Compound; Space group; Case; Method; Remark; Result; experimental value
cadmium iodide (CdI2); #166; pressure: 3 GPa; rev-vdW-DF2; -; volume 32.2 Å³/atom; CdI2 (P3m1) at ambient pressure: volume = 35.47 Å³/atom (diffraction)
magnesium zinc sulfide (Mg5ZnS6); #12; under uniaxial strain of +2% in the [100] direction; r2SCAN; -; electron effective mass m* 0.42 m_e; -
ZnGe2SnO5; #156; -; rev-vdW-DF2; -; heat of formation -1.27 eV atom⁻¹; -
tungsten niobium silicide (WNbSi2); #26; -; SevenNet-0 (machine-learned potential); -; lowest optical-branch frequency at the BZ center (negative for an imaginary mode) 76.43 cm-1; -
magnesium cadmium zinc oxide (Mg2Cd2Zn3O7); #160; biaxially strained by -1.2% in the (0001) plane; PBE; -; "lattice constant a 3.308 Å; unit cell dimension c 59.19 Å; crystal density 5.164 g/cm³; mean nearest-neighbour (NN) spacing 2.011 Å; shortest Zn nearest-neighbour distance 1.964 Å; longest Zn bond length in the first coordination shell 2.030 Å"; -
scandium oxide (Sc2O3); #160; under uniaxial strain of +1.2% in the [11-20] direction; PBE; -; calculated electronic band gap 2.95 eV; unstrained Sc2O3 (cubic, Ia-3): band gap = 6.0 eV
ordered Hg0.5Zn0.5Te; #115; -; PET-MAD-S 1.6 (machine-learned potential); without LO-TO splitting; highest-frequency Γ mode without LO–TO splitting 172 cm-1; -
ZrHfGe2O8; #25; -; BLYP; -; calculated electronic band gap 1.17 eV; -
InGa4AlN6; Cm; +1% uniaxial strain along [100]; LDA; -; "lattice constant a 11.93 Å; unit cell dimension b 3.189 Å; unit cell dimension c 7.604 Å; crystal density 6.010 g/cm³; mean nearest-neighbour (NN) spacing 1.930 Å; shortest In nearest-neighbour distance 2.085 Å"; -
thallium bismuth sulfide (TlBiS2); #166; pressure: 1.5 GPa; r2SCAN; -; volume change -3.016 %; -
ordered InSb0.5As0.5; #115; P-4m2-ordered, unlike-pair fraction 67%; PBE; -; volume 32.7 Å³/atom; -
alpha-lead fluoride; #62; -; PBE; -; calculated smallest direct gap 4.515 eV; PbF2 (CaF2 type, Fm-3m): band gap = 5.0 eV (approximate)
Pb6SeTe5; P-3m1; +2% uniaxial strain along [11-20], other dimensions held; SevenNet-l3i5 (machine-learned potential); -; "strain energy E_s 2.777 meV/atom; tension-positive uniaxial stress 1.262 GPa"; -
ordered Ge0.5Si0.5O2; #150; -2.4% biaxial strain in (0001), no Poisson relaxation; r2SCAN; -; electron effective mass m* 0.56 m_e; -
tantalum niobium oxide (TaNbO5); #8; -; PBE; -; heat of formation -2.77 eV atom⁻¹; -
barium chromium antimonide (BaCrSb2); #139; under uniaxial strain of -2.25% in the [001] direction; PBEsol; -; calculated electronic band gap 0.00 eV; -